When silicon doped with 1×10¹³ cm⁻³ of arsenic at a strain of +0.08% is calculated with VASP (r2SCAN), the BE is 38.1 meV, the r.m.s. radius is 2.83 nm and the freeze-out temperature Tf is 41.3 K. We ran vdW-DF3-opt2 on rhombohedral La₂PBr₂ [R3̄m] and found that its atomic volume is 31 A^3/atom. When tetragonal MoReSi₃ [P4/nmm] is calculated with r2SCAN meta-GGA, the magnetization M is 0.0 μB/atom. We ran r2SCAN meta-GGA on cubic BaPtP [P2₁3] and found that its calculated bandgap energy is 0.0 eV. Measurements on it find a band gap of 0 eV (a metal, no gap). When the (111) surface of Pt3ThS4 [Pm-3n] is calculated with r2SCAN+rVV10, the surface formation energy is 1.1 J m-2. When monoclinic In₄TiGe₃O₁₄ [P2₁/m] is calculated with HSE06 hybrid DFT, the calculated smallest direct gap is 3.28 eV. We ran r2SCAN meta-GGA on cubic CaZrNi₄ [F4̄3m] and found that its magnetization M is 0.0 μB/atom. We ran RPBE against the same mixture on BeInF3 [Pnma] (compare: mixture) and found that its RPBE formation energy with respect to the mixture of competing phases is -73 meV/atom. When tetragonal Mg₂Ni₂Al [I4/mmm] is calculated with DFT (PBEsol), the magnetization M is 0.0 μB/atom. When LaPtGe3 [I4mm] is calculated with DFT (PBE), the ρ_calc is 8.84 g/cc, the decomposition energy ΔEd (compound minus competing phases) is -9 meV/atom, the cohesive energy Ec is 4.95 eV atom⁻¹ and the N(EF) is 0.27 per eV per atom. When the H₃C–Si(μ-CH₂)Si–OH dimer structure strained by +1.5% is calculated with VASP (PBE, half hole), the O 1s core-level shift is -0.04 eV and the Si 2p CLS (left atom) is 0.64 eV. We ran DFT (PBE) on cubic V₇Pt [Pm3̄] and found that its heat of formation is -0.2 eV atom⁻¹. We ran our DFT code (r2SCAN) on zinc-doped GaSb containing 5 mol% GaAs, with a dopant concentration of 10^20.3 cm⁻³, after growth in 10^−1 bar of hydrogen at 500 °C and anion share 0.6 followed by annealing at 400 °C and found that its log10 of the p-type carrier density in 1/cm³ is 20.30, its acceptor level measured from the valence-band edge is 0.0112 eV, its log10 of the solid solubility limit in atoms/cm³ is 20.64 and its supersaturation in energy terms is -0.243 eV. When triclinic Na₂SbF₅ [P1] is calculated with r2SCAN meta-GGA, the high-frequency dielectric constant ε∞ (r2SCAN) is 2.20. When triclinic Na₃CaTaO₅ [P1̄] is calculated with r2SCAN meta-GGA, the heat of formation is -2.7 eV atom⁻¹. We ran r2SCAN meta-GGA on HfO2: monoclinic HfO2 with 1 N, 1 Si and 1 H added, and 1 O removed, in charge state +2, structure f1382e and found that its energy relative to the starting structure is -0.67 eV.